1. F6Na3Tl (P-31c): DFT (r2SCAN) ΔHf -2.58 eV/atom
2. NiP3Si2 (Cm): DFT (r2SCAN) crystal density 3.36 g/cm3, decomposition energy ΔEd (compound minus competing phases) 19 meV/atom, cohesive energy (E_coh) 4.33 eV/atom, electronic density of states at the Fermi level N(EF) 0.21 per eV per atom
3. LiP2SbSe6 (R-3): DFT (r2SCAN) crystal density 4.19 g/cm3, decomposition energy ΔEd (compound minus competing phases) -22 meV/atom, cohesive energy (E_coh) 3.02 eV/atom
4. AcPb (Fm-3m): the learned potential PET-MAD, at its own relaxed structure and not DFT's mean atomic volume of the MLFF-optimized structure 40.91 Å^3/atom, ML-potential energy of formation for structures optimised with the same potential -0.577 eV/atom, ML-potential decomposition energy (negative if stable, all structures relaxed with the same potential) 134 meV/atom
5. TiPtZn2 (Fm-3m): r²SCAN+rVV10 solar-weighted absorptance of a planar surface 51 %
6. ThNI (thorium nitride iodide) (P4/nmm): r²SCAN+rVV10 calculated bandgap energy 3.04 eV
7. BiSeI (bismuth selenoiodide) (Pnma): r²SCAN+rVV10 total magnetic moment per atom 0.00 μB/atom
8. La3Te4 (I-43d): a learned potential, Reuss's bound at 300 K, on a structure that the potential relaxed and DFT didn't Reuss-averaged bulk modulus BR at 300 K (ML potential) 57.6 GPa [lab value: bulk modulus = 50 GPa (experimental value quoted in Table 1)]
9. AgCl3Mg (R-3): vdW-DF3-opt2 volume per atom 21.9 Å^3/atom
10. CaMg2Rh (Cmcm): DFT (r2SCAN) volume per atom 22.2 Å^3/atom
11. CdHNaO2 (Cmcm): r²SCAN+rVV10 DOS effective mass of electrons mde 0.29 m₀, minimum directional electron effective mass 0.24 m₀, m*e along the heaviest axis 0.46 m₀, energy separation to the next conduction band at the CBM 2.59 eV, valence-band DOS effective mass 4.32 m₀, minimum eigenvalue of the hole effective-mass tensor 0.51 m₀
12. AlC2KN4 (I-42d): DFT (r2SCAN) calculated bandgap energy 5.25 eV
13. GeTe (germanium telluride) (P63mc): DFT (r2SCAN) volume per atom 40.2 Å^3/atom [lab value: GeTe (Fm-3m): volume = 27.27 Å³/atom (diffraction)]
14. HoTaO4 (P2/c), (010) surface: DFT (r2SCAN) surface formation energy 0.84 J/m2
15. Ga3BO6 (Cm): r²SCAN, averaged at 300 K average effective mass of holes 8.97 m₀
16. RbTa3Te3 (P21/m): r²SCAN+rVV10 volume per atom 29.0 Å^3/atom